| crystal | space group | expt. | functional | result |
|---|---|---|---|---|
| Sb₂TeSe₂ | C2/m | Sb2TeSe2 (R3m): volume 28.79 Å³/atom (diffraction) | r²SCAN+rVV10 | volume 30 Å³ per atom |
| α-ZrNI | - | - | r²SCAN+rVV10 | energy of formation -1.7 eV per atom |
| WAl₄ (021) surface | Cm | - | r2SCAN | surface energy 1.6 J/m² |
| FeP2O6 | C2/c | - | r²SCAN+U | net moment 0.0 μB per atom |
| TaSe | R-3m | - | r²SCAN+rVV10 | net moment 0.0 μB per atom |
| V₂IrB₂ (110) surface | Pnnm | - | r2SCAN | surface energy 3.2 J/m² |
| Co₇Zn (0001) surface | P-6m2 | - | r2SCAN | surface energy 2.1 J/m² |
| MgBeSe₂ | I-42d | - | r2SCAN | density 3.72 g/cm³; energy above competing phases 44 meV/atom; cohesive energy 3.80 eV/atom |